Within DFT (PBEsol), In_Zn in SrZnCl4 (space group C2/c) (sublattice concentration 1/4) is found to have a computed largest energy gap near the Fermi level of 2.313 eV and a computed energy gap between occupied and unoccupied states of 0.208 eV. Within DFT (r2SCAN), AgMnInTe3 (space group P1) is found to have a computed largest energy gap near the Fermi level of 0.869 eV and a computed energy gap between occupied and unoccupied states of 0.869 eV. Within B3LYP, monoclinic Sr2SiO4 is found to have a computed largest energy gap near the Fermi level of 6.514 eV and a computed energy gap between occupied and unoccupied states of 6.514 eV. As measured, undoped CuAlS2 (I-42d) has a band gap of 3.49 eV (300 K, optical). Within hybrid DFT (HSE06), Bi_S in chalcopyrite CuAlS2 (sublattice concentration 1/16) is found to have a computed largest energy gap near the Fermi level of 0.871 eV, a computed energy gap between occupied and unoccupied states of 0.583 eV, a total spin magnetic moment of the cell of 1 Bohr magnetons and a highest spin moment of any atom of 0.241 Bohr magnetons.